DFT results

Nb$_{2}$Sn$_{2}$PtS$_{10}$ in Cm, #8, +1.5% shear, axes [001] and [010] / PBE+D3(BJ) (remark: doubtful: the cells may differ in a second way, such as a distortion that only some of them made, so their differences needn't come from the stated change) / elastic strain energy -0.446 meV/atom / shearing stress 0.342 GPa
ScPb2NbO6 in Amm2, +2% biaxial strain in the (001) plane / LAK / calculated electronic band gap 3.23 eV [experimental value: unstrained ScPb2NbO6 (alloy, Pm-3m): band gap = 3.2 eV (optical absorption edge)]